Computed values

LDA run on Al2HfO6Pb (11-20) [#164], 7.0 Å thick film finished: calculated VBM–CBM gap = 1.78 eV
PBEsol run on chalcopyrite As2SiZn finished: cell volume per atom = 21.8 A^3/atom
r2SCAN+D3(BJ) run on N8Pb3Si3 [#5], sulfur replacing nitrogen (S(N)) (site 1 of 4), 12.5% S-doped finished: electronic density of states near the Fermi level (within about 0.4 eV) = 0.182 states/eV per atom
PBEsol run on WSeTe, neutral W-on-Te antisite in a sheet, under +1.2% of biaxial strain in its plane, 36-atom cell finished: net spin magnetic moment per cell = 2 μ_B, maximum site-projected spin moment = 0.858 μ_B
PBEsol run on ordered In0.5Ga0.5Te [#166], cadmium replacing indium (Cd(In)), 1 of 7 replaced finished: electronic density of states near the Fermi level (within about 0.4 eV) = 0.400 states/eV per atom
MACE-MPA-0+D3(BJ) (machine-learned potential) run on BaO6SrTi2 [#225] finished: cell volume per atom = 12.5 A^3/atom
LDA run on ordered TiSi0.5Ge0.5 (010) [#12], 3.6 Å thick film finished: electronic density of states near the Fermi level (within about 0.2 eV) = 1.602 states/eV per atom
optB86b-vdW run on bulk Janus 3R-MoSSe, nanosheet, 2 ML (remark: doubtful) finished: conduction band minimum below the vacuum level = 5.17 eV
PBEsol run on MgTe3Zn2 [#156], neutral zinc vacancy defect (Vac(Zn)) (site 4 of 4), calculated in a cell of 36 atoms (remark: doubtful) finished: net spin magnetic moment per cell = 0.008 μ_B
PBE+D3(BJ) run on ISbSe [#62] finished: cell parameter a = 8.628 angstrom, b-axis lattice constant = 4.110 angstrom, lattice constant c = 10.39 angstrom; vs experimental value: a = 8.708, b = 4.131, c = 10.422 Å (on the paper's own axes)
PBE run on HgS [#186] finished: cell parameter a = 4.243 angstrom, lattice constant c = 13.86 angstrom, density = 7.152 g/cm³, average distance from each atom to its closest neighbor = 2.597 angstrom, shortest interatomic distance d_min = 2.596 angstrom; vs experimental value: HgS (red, hexagonal, P3121): density = 8.17 g/cm³ (298 K)
MACE-MPA-0 (machine-learned potential) run on ordered W0.5Mo0.5Si2 [#12] finished: arithmetic mean of the Voigt and Reuss shear moduli = 188.0 GPa, VRH-averaged elastic modulus E = 460.4 GPa
LDA run on HfSe2SnTe2 [#6], nanosheet, 2 ML finished: electronic density of states near the Fermi level (within about 0.2 eV) = 0.264 states/eV per atom
PBEsol run on AlO3Ti (11-20) [#161], 9.9 Å thick film finished: work function φ = 3.81 eV
r2SCAN run on ordered Pt2Ge0.5Si0.5 (010) [#12], 8.0 Å thick film finished: electronic density of states near the Fermi level (within about 0.2 eV) = 0.490 states/eV per atom
PBE+D3(BJ) run on HfSe2Te2Ti [#156] finished: electronic density of states near the Fermi level (within about 0.4 eV) = 0.359 states/eV per atom